Computed values

DFT (r2SCAN) run on Zr3RuSi3 [Pnma, orthorhombic] finished: average volume per atom = 17.0 Å³/atom
DFT (r2SCAN) run on Ca3Fe2Re2O12 [P1, triclinic] finished: average volume per atom = 11.7 Å³/atom
hybrid DFT (HSE06) run on Ba3ZnTiWO9 [P6_3mc, hexagonal] finished: average volume per atom = 13.8 Å³/atom
DFT (r2SCAN) run on ZrNbSb [I4/mmm] finished: average volume per atom = 21.2 Å³/atom
DFT (r2SCAN) run on Ru3Ir7 [C2/m, monoclinic] finished: average volume per atom = 14.0 Å³/atom
DFT (r2SCAN) run on Ba9Nb10O30 [P-1] finished: average volume per atom = 13.9 Å³/atom
r²SCAN+rVV10 run on SbAs3Te6 [P2_1/m, monoclinic], no spin finished: average volume per atom = 31.3 Å³/atom
r²SCAN+rVV10 run on KLaW2O8 [C2/m, monoclinic] finished: average volume per atom = 14.2 Å³/atom
DFT (r2SCAN) run on Ac2O3 [P-3m1, trigonal] finished: average volume per atom = 18.3 Å³/atom; vs measured: volume = 18.16 Å³/atom (diffraction)
DFT (r2SCAN) run on Co3CuGa4 [Pmmm] finished: average volume per atom = 12.1 Å³/atom
r²SCAN+rVV10 run on PbZrO4 [P2/c, monoclinic] finished: average volume per atom = 13.0 Å³/atom
DFT (r2SCAN) run on NbRe [Cmmm] finished: average volume per atom = 16.1 Å³/atom